DFT results

* ordered Hf0.5Zr0.5Cl4 in P2, +1.5% biaxial strain in the (001) plane: PET-OMAD-S+D3(BJ) (machine-learned potential) strain-induced change in total energy 1.294 meV atom⁻¹, avg. in-plane stress (+ = tension) 0.508 GPa
* cubic ZrO2 in Fm-3m: vdW-DF-cx K0 256 GPa [expt.: ZrO2 (cubic, Fm-3m): bulk modulus 239 GPa (film, nanostructure, nanocrystalline, 5-10 nm grains, stabilizer-free, derived from indentation, nanoindentation)]
* C14 Laves phase Fe2Nb, +2% biaxial strain in the (0001) plane, other dimensions held: DFT-PBE average nearest-neighbor distance 2.550 Å, distance from niobium to the closest atom in its first coordination shell 2.809 Å, first-shell Nb bond distance (max.) 2.981 Å
* Sr3ZrTi2O9 in P-3m1, +1.5% biaxial strain in the (11-20) plane, other dimensions held: DFT-PBEsol average electron effective mass 0.58 m_0
* Al2TaNbO8 in Cm, +3.6% biaxial strain in the (001) plane: r²SCAN+D3(BJ)-ATM theoretical Eg 4.1 eV
* Zr2Mg3O7 in Cmc21: DFT-PBEsol volume per atom 11 Å3/atom
* Pb2Li7 in Cmmm: DFT-r2SCAN first-shell Li bond distance (max.) 3.481 Å
* Hf2TaS3Se3 in P3m1, -2.4% biaxial strain in the (0001) plane: PBE+D3(BJ) DOS within ~0.2 eV of EF 0.297 states/eV per atom, strain-induced change in total energy 13.71 meV atom⁻¹, avg. in-plane stress (+ = tension) -4.025 GPa
* OsMgBa2O6 in Fm-3m, at 3 GPa: HSEsol theoretical Eg 0.0 eV
* tungsten sulfoselenide in P-6m2: GFN1-xTB (tight binding) volume per atom 18 Å3/atom
* GeBi2Te4, sheet, -0.8% uniaxial strain in its plane, at right angles to a shortest lattice vector: DFT-PBE strain-induced change in total energy 0.439 meV atom⁻¹, σ2D (uniaxial, tensile positive) -0.622 N/m
* CrAgNaO3 in Fddd: PBE+U unit-cell edge length a 6.177 Å, b-axis length 9.592 Å, c-axis length 18.72 Å
* Ni2W in I4/mmm: DFT-PBE volume per atom 13 Å3/atom
* cubic SrTiO3 in Pm-3m: DFT-r2SCAN K0 189 GPa [expt.: bulk modulus 174.2 GPa (cubic perovskite, calculated from measured elastic constants)]
* wurtzite cadmium telluride in P63mc, +0.5% uniaxial strain along [1-100]: DFT-PBEsol strain averaged over the two transverse directions -0.172 %
* ordered Mg0.5Zn0.5O in P-4m2, at 5 GPa: DFT-PBE theoretical minimum vertical band gap 2.116 eV [expt.: Mg0.5Zn0.5O (alloy, P63mc): band gap 4.5 eV (film)]
* K2NiF4-type distrontium ruthenate, -1.6% biaxial strain in the (001) plane: DFT-PBE unit-cell edge length a 3.819 Å, c-axis length 13.02 Å, density ρ 5.952 g/cm^3, average nearest-neighbor distance 2.126 Å, distance from strontium to the closest atom in its first coordination shell 2.464 Å, first-shell Sr bond distance (max.) 2.717 Å [expt.: unstrained Sr2RuO4 (K2NiF4 type, I4/mmm): a = 3.87, c = 12.74 Å, density 5.911 g/cm³]
* vanadium disulfide, 2D form, +3% uniaxial strain in its plane, at right angles to a shortest lattice vector: DFT-PBEsol magnetization M 0.3 Bohr magnetons per atom
* NaCl-type sodium iodide, +2.4% biaxial strain in the (110) plane: DFT-PBEsol density ρ 3.701 g/cm^3, average nearest-neighbor distance 3.207 Å, distance from sodium to the closest atom in its first coordination shell 3.207 Å, first-shell Na bond distance (max.) 3.273 Å, lattice strain Δd/d0 of the (110) planes -1.774 % [expt.: unstrained NaI (NaCl type, Fm-3m): density 3.667 g/cm³ (293 K, X-ray)]
* WMo3N4 in P3m1, -0.8% biaxial strain in the (0001) plane: DFT (LDA) DOS within ~0.4 eV of EF 0.381 states/eV per atom, strain-induced change in total energy 3.097 meV atom⁻¹, avg. in-plane stress (+ = tension) -6.500 GPa
* ordered In0.5Ga0.5Se in P3m1, +1.5% biaxial strain in the (0001) plane, other dimensions held: optB88-vdW harmonic average of the effective mass of holes over crystal directions 0.152 m_0
* wurtzite indium arsenide in P63mc, on the lattice of InP: DFT-PBE K0 80 GPa [expt.: unstrained InAs (F-43m): bulk modulus 58 GPa]
* ordered InP0.75As0.25 in Cm: PET-OMat-S (machine-learned potential) arithmetic mean of the Voigt and Reuss shear moduli 29.84 GPa, VRH Young's modulus 75.80 GPa, νH 0.270, Vickers hardness HV from an empirical formula 4.505 GPa, isotropic aggregate VP 4.451 km/s, polycrystalline shear wave velocity 2.497 km/s
* YAlO3 in P3m1: BLYP (remark: doubtful: it relaxed to a cell whose proportions differ from the given one's by over 8%) harmonic average of the effective mass of holes over crystal directions 1.569 m_0